PBEsol predicts that NbTaLi₂O₆ (R3) has a directionally averaged hole effective mass (harmonic mean) of 2.048 m_0 and an energy relative to the composition-weighted average of LiTaO₃ and LiNbO₃ in their R3c forms of 1.352 meV/atom.
PBE predicts that a (112̄0)-oriented surface of GaInNAs (P3m1) (5.7 Å slab) has a nearest-neighbor distance averaged over all atoms of 2.098 Å, a separation of the film's two opposite outermost atomic planes of 4.626 Å and a closest atom–atom distance of 1.861 Å.
PBE predicts that the (11-20) surface of ZnSiN2 (P3m1) (9.2 Å film) has a computed E_gap of 1.02 eV.
PBEsol gives α-quartz SiO2 (P3221) an average volume per atom of 12.8 A^3/atom. In experiments on it, the volume is 12.56 Å³/atom (diffraction).
MACE-MPA-0+D3(BJ) (machine-learned potential) gives Sn₃S₂Se₄ (Cm) a K0 of 30 GPa.
PBE predicts that a neutral lithium-on-vanadium antisite defect (Li_V) in betaII-VLi₃O₄ (32-atom supercell, elemental reference states) has a formation enthalpy of 10.12 eV.
PBE gives a neutral missing aluminum atom (v_Al) in AlIn₃P₃As (R3m) (32-atom simulation cell) (remark: doubtful: the moment doesn't fit the electron count, so bands are partly filled on this k-mesh) a net spin magnetization integrated over the cell of 1.889 Bohr magnetons and a largest atomic spin magnetic moment of 0.141 Bohr magnetons.
PBE gives a neutral In vacancy (next to 3 As and 1 P) in In3P2As (P3m1) (24-atom cell) an average outward breathing displacement of the defect's nearest neighbours of -0.276 Å and a largest displacement of a host atom of 0.297 Å.
PBEsol gives HfTiSi4 (F222) a computed E_gap of 0.00 eV.
PBE gives a (112̄0)-oriented surface of Al₂PAs (P3m1) (9.9 Å slab) a computed E_gap of 1.67 eV.
LDA gives the (001) surface of HfTiO4 (P21/c) (10.4 Å film) (remark: doubtful: it includes the strain energy of another functional's geometry) a γ_surf of 1.43 J m⁻².
PBE+D3(BJ) gives a silicon dopant on a phosphorus site (Si_P) in wurtzite BP (substituted fraction x = 1/18) a computed largest energy gap near the Fermi level of 0.886 eV and a computed energy separation between the highest filled and lowest empty states of 0.000 eV. When undoped BP (F-43m) is measured, the band gap is 2.0 eV (300 K).
SevenNet-0 (machine-learned potential) gives a (0001)-oriented surface of ilmenite-type SnZnO₃ (R3̄) (4.8 Å slab) a γ_surf of 0.32 J m⁻².
optB88-vdW gives a (0001)-oriented surface of A-type Y₂O₃ (11.6 Å slab) (remark: doubtful: it includes the strain energy of another functional's geometry) a γ_surf of 1.02 J m⁻². Experimentally, Y2O3 (cubic, Ia-3) has a mean surface energy of 1.66 J/m² (surface enthalpy).
PBE+D3(BJ) predicts that Sn2GeSe6 (P-31m) has a wavenumber of the lowest-lying optical phonon at the Brillouin zone centre (negative if imaginary) of 48.84 1/cm.
rev-vdW-DF2 gives an atomically thin sheet of TiMnSe₃ (R3m) (N = 3 layers) (remark: not the ground state) a magnetic moment of 0.94 μB per atom.
LDA gives a neutral aluminum self-interstitial (Alᵢ) in Al₃GaB₂N₆ (Cm) (36-atom supercell, elemental reference states) (remark: doubtful: it includes the strain energy of another functional's geometry) a formation enthalpy of 1.92 eV.
HSE06@PBE predicts that the (11-20) surface of Cd2SSe (R3m) (6.3 Å film) has a computed E_gap of 2.45 eV.
SCC-DFTB (tight binding) gives a (0001)-oriented surface of Ag (R3̄m) (21.0 Å slab) a N(E) within ~0.2 eV of EF of 0.342 states/eV per atom.
PBE predicts that Pd₃CoGe₂Si₂ (Pm) has an average bond length from Pd to its 10 closest atoms of 2.706 Å.
PBEsol gives Nb₂Ta₃C₅ (C2/m) a lattice constant a of 10.43 Å, a lattice parameter b of 3.141 Å and a unit cell dimension c of 7.702 Å.
PBE predicts that a (1 0 0)-oriented surface of Hg₂Mg (I4/mmm) (7.8 Å slab) has a nearest-neighbor distance averaged over all atoms of 2.984 Å, a separation of the film's two opposite outermost atomic planes of 6.400 Å and a closest atom–atom distance of 2.980 Å.
LDA gives Cd₂SbAuTe₅ (P3m1) a N(E) within ~0.4 eV of EF of 0.438 states/eV per atom.
PBEsol gives a neutral zirconium-on-titanium antisite defect (Zr_Ti) (next to 3 C and 3 N) in Ti₂Zr₂CN₃ (R3m) (32-atom supercell, elemental reference states) a formation enthalpy of 0.17 eV.
revPBE predicts that a (0 1 0)-oriented surface of CuAgCs₂O₂ (C2/m) (5.9 Å slab) (remark: doubtful: it includes the strain energy of another functional's geometry) has a γ_surf of 0.17 J m⁻².
PBEsol predicts that a (112̄0)-oriented surface of Si₂CGe (P3m1) (6.9 Å slab) has an ionization potential of 4.45 eV.
PBE predicts that a (112̄0)-oriented surface of Al₂NbTi₃C₂ (P3m1) (7.7 Å slab) has a γ_surf of 2.49 J m⁻².
PBE gives Ti₂C (Fd3̄m) a N(E) within ~0.4 eV of EF of 0.549 states/eV per atom.
SCAN gives an atomically thin sheet of 4H-SnS₂ (N = 2 layers) a computed E_gap of 1.73 eV. As measured, bulk SnS2 (4-layer polytype, P63mc) has a band gap of 2.22 eV (optical absorption).
PBE gives a neutral missing oxygen atom (v_O) (next to 2 Cu) in CuSr₂O₃ (Immm) (30-atom supercell, elemental reference states) a formation enthalpy of 2.40 eV.
LAK predicts that SnZrBa₂O₆ (P4/mmm) has a computed largest energy gap near the Fermi level of 3.390 eV and a computed energy separation between the highest filled and lowest empty states of 3.390 eV. When BaZr0.5Sn0.5O3 (alloy, Pm-3m) is measured, the band gap is 4.2 eV (UV-vis diffuse reflectance at room temperature).
SCAN gives SnHfSr₂O₆ (C2/m) (remark: doubtful: it includes the strain energy of another functional's geometry) a formation enthalpy of -3.17 eV atom⁻¹.